Calculated properties

Crystal, Symmetry, Case, Theory, Volume [Å³/atom], experiment
Sb2GaP3, "P-6m2, No. 187", -, WC, 25.2, -
titanium mononitride, -, -, r2SCAN, 9.5, volume = 9.49 Å³/atom (diffraction)
hafnium dodecaboride, "Fm-3m, No. 225", -, PBEsol, 7.6, -
GaAlAs2, "Cm, No. 8", R3m order, PET-MAD-S 1.6+D3(BJ) (machine-learned potential), 22.5, -